[DFT (PBEsol)] monoclinic SnCdGe2O7 in C2, #5, -2% uniaxial strain along [100]: mh* (harmonic average over directions) = 2.353 m_e, energy difference ΔE with respect to the unstrained lattice = 2.164 meV atom⁻¹, uniaxial stress (tension positive) = -2.545 GPa
[rigid-ion Morse (force field)] tetragonal ZrGeSi2O8 in I-4, #82, +1.5% biaxial strain in the (001) plane, other dimensions held: energy difference ΔE with respect to the unstrained lattice = 9.241 meV atom⁻¹, mean in-plane stress σ∥ (positive = tensile) = 9.659 GPa
[MACE-MPA-0 (machine-learned potential)] monoclinic ordered Ga0.75Al0.25As in Cm, #8, -1.5% biaxial strain in the (010) plane: energy difference ΔE with respect to the unstrained lattice = 4.536 meV atom⁻¹, mean in-plane stress σ∥ (positive = tensile) = -2.075 GPa
[DFT (PBE)] orthorhombic NbZr2N3 in Cmmm, #65 (remark: doubtful): ΔE relative to the I4/mmm configuration = 4.952 meV atom⁻¹
[CHGNet 0.3.0 (machine-learned potential)] rhombohedral MoV2TaO6 in R3, #146, -1% uniaxial strain along [0001] (remark: doubtful: it relaxed to a cell whose proportions differ from the given one's by over 8%): energy difference ΔE with respect to the unstrained lattice = 0.250 meV atom⁻¹, uniaxial stress (tension positive) = -0.648 GPa
[rSCAN] δ-WN in P-6m2: DOS within ~0.2 eV of EF = 0.503 states/eV per atom, ⟨vF⟩ = 7.213 10⁵ m/s
[PET-OMat-S (machine-learned potential)] trigonal Al2PdSi2 in P-3m1, #164 (remark: without LO-TO splitting): highest-frequency Γ mode without LO–TO splitting = 424 cm-1
[DFT (PBE)] orthorhombic CrW3O12 in Pmmm, #47: volume = 13 A^3/atom
[DFT (r2SCAN)] cubic Nb3Ge in Pm-3m, #221: ΔEf = -0.2 eV atom⁻¹
[optB88-vdW] orthorhombic ordered Sn0.25Si0.25Ge0.5 in Fmm2, #42, +2% biaxial strain in the (001) plane: DOS within ~0.2 eV of EF = 0.077 states/eV per atom, energy difference ΔE with respect to the unstrained lattice = 6.321 meV atom⁻¹, mean in-plane stress σ∥ (positive = tensile) = 1.707 GPa
[DFT (r2SCAN)] orthorhombic CrK2CsO3 in Cmcm, #63: largest atomic spin magnetic moment = 2.670 μB
[LAK] cubic Sn3N4 in I-43d, #220 (remark: doubtful): mh* (harmonic average over directions) = 1.524 m_e
[HSE06@PBE] monoclinic ordered GeS0.5Se0.5 in C2/m, #12: calculated band-gap energy = 0.0 eV [observed: GeS0.5Se0.5 (alloy, Pnma): band gap = 1.38 eV (polarised absorption and photoreflectance)]
[EAM (force field)] monoclinic AgNi4Co3 in P2/m, #10: B0 = 147 GPa
[PBE+D3] hexagonal ZnSe in P6_3/mmc, #194 (remark: doubtful): modulus of rigidity (Hill average) = 9.44 GPa, Young's modulus E in the Hill approximation = 27.21 GPa, isotropic Poisson ratio (VRH) = 0.441 [observed: ZnSe (F-43m): shear modulus = 29.1 GPa, Young's modulus = 69.6 GPa; ZnSe (zinc blende, F-43m): Poisson's ratio = 0.28]
[rev-vdW-DF2] trigonal SbBN2 in P3m1, #156, on the lattice of AlBN2: mean nearest-neighbour distance = 1.756 Å, average distance from the Sb site to its first coordination shell = 2.131 Å